With HSE06, we obtain for cubic LaLi5 intermetallic [F-43m] a volume of 23 Å³/atom.
Calculations on LiSb3O4Cl2 [Amm2] with HSE06 yield a volume of 17 Å³/atom.
With r²SCAN, we obtain for orthorhombic indium aluminum arsenide (InAl3As4) [Amm2] a volume of 24 Å³/atom.
With SevenNet-0 (machine-learned potential), we obtain for LiLu2OsO6 [P21/c] a volume of 11 Å³/atom.
With MACE-MPA-0 (machine-learned potential), we obtain for tetragonal CrNi2Al3 intermetallic [P4/mmm] (-2% biaxial strain in the (001) plane) (remark: not the ground state) a volume of 13 Å³/atom.
Calculations on AlB2-type TaB2 (+3% biaxial strain in the (10-10) plane) with TM yield a volume of 9 Å³/atom. Experimentally, unstrained TaB2 (P6/mmm) has a volume of 8.98 Å³/atom (diffraction).
With PET-OMat-S (machine-learned potential), we obtain for Mo2AlN [P63/mmc] a volume of 13 Å³/atom.
With Stillinger-Weber (force field), we obtain for wurtzite CdS [P63mc] a volume of 25 Å³/atom. When it is measured, the volume is 25.12 Å³/atom (diffraction).
With PBEsol, we obtain for rhombohedral Ti [R-3m] a volume of 17 Å³/atom. Experiment gives Ti (P63/mmc) a volume of 17.64 Å³/atom (diffraction).
Calculations on LaFeIrSi2 [I-4m2] with r²SCAN yield a volume of 17 Å³/atom.
Calculations on rhombohedral InGeSb [R3m] with HSE06 yield a volume of 28 Å³/atom.
With PBEsol, we obtain for Co6InO8 [Fm-3m] a volume of 12 Å³/atom.
With r2SCAN+D3(BJ), we obtain for Hf4TiSSe9 [P3m1] a volume of 24 Å³/atom.
With PBEsol, we obtain for Ta4V5 [I4/mmm] a volume of 15 Å³/atom.
With r²SCAN, we obtain for Zr3PbC [Cmcm] (+1.6% biaxial strain in the (010) plane) a volume of 20 Å³/atom.
Calculations on cubic tantalum arsenide (TaAs) [Fm-3m] with SOGGA11 yield a volume of 19 Å³/atom.